DFT results

compound & space group & case & experiment & method & remark & result \\
\hline
NbTi3O8 & C222 & - & - & PBE & - & calculated band gap E_g 0.00 eV \\
BeMgO₂ & P3m1 & - & - & HSE06@PBE & - & calculated band gap E_g 6.12 eV \\
Pd₃Cu₃Sn₂ & R3̄m & using the Ni₃Cu₃Sn₂ cell parameters & - & PBE & - & density of states within about 0.2 eV of the Fermi energy 0.319 states/eV per atom \\
Y₃In₃AlGaN₈ & Cm & uniaxially strained by +1.2% along [001] & - & LDA & - & volume 12.1 Å³ per atom \\
W3S5Se & - & sheet & - & GLLB-SC & - & electron effective mass m* 0.30 m_0 \\
Pb₂SnS₂Se & Imm2 & under biaxial strain of -3% in the (001) plane & - & MACE-MPA-0 (machine-learned potential) & - & volume 27.0 Å³ per atom \\
M'-type yttrium tantalate & - & (100) in-plane biaxial strain of +3%, no out-of-plane cell relaxation & unstrained YTaO4 (C2/c): band gap 5.0 eV (transmittance) & HSE06@PBE & - & calculated lowest direct bandgap 6.283 eV \\
Na₂SnMn₃O₈ & Cmc2₁ & - & - & r2SCAN & - & magnetic moment per atom 0.79 μB/atom \\
silicon carbide (SiC) & P3m1 & - & SiC (moissanite (hexagonal), P63mc): density 3.2 g/cm³ & PBEsol & - & cell parameter a 3.086 Å; lattice constant c 12.62 Å; ρ_calc 3.199 g/cm³; ⟨d_NN⟩ 1.889 Å \\
CdHgTe2 & P3m1 & +1.5% biaxial strain in the (0001) plane, other dimensions held & - & PBEsol & without LO-TO splitting & highest Γ-point phonon frequency 136 cm⁻¹ \\
AlSbNP & P3m1 & - & - & PBE+D3(BJ) & - & volume 18.6 Å³ per atom \\
GeTaCSn & P3m1 & - & - & WC & doubtful: it includes the strain energy of another functional's geometry & formation enthalpy 0.62 eV atom⁻¹ \\
Sr₂ScVO₆ & P2₁/c & - & - & r2SCAN & - & maximum atom-resolved spin moment 0.000 μ_B \\
BiNbO4 & Cmmm & at 16 GPa & BiNbO4 (phase not stated) at ambient pressure: density 7.297 g/cm³ (from XRD lattice parameters) & PBEsol & - & cell parameter a 6.995 Å; unit cell dimension b 6.996 Å; lattice constant c 3.153 Å; ρ_calc 7.876 g/cm³; ⟨d_NN⟩ 1.992 Å; distance from oxygen to the closest atom in its first coordination shell 1.895 Å \\
Lu₂CoZrO₆ & Fm3̄m & - & - & HSE06 & - & calculated band gap E_g 0.00 eV \\
sodium hexafluoroscandate (Na₃ScF₆) & Fm3̄m & using the Na₃AlF₆ cell parameters & - & SCAN & doubtful: a control may not isolate what it is meant to, or may not be quite as described & electron effective mass m* 0.58 m_0 \\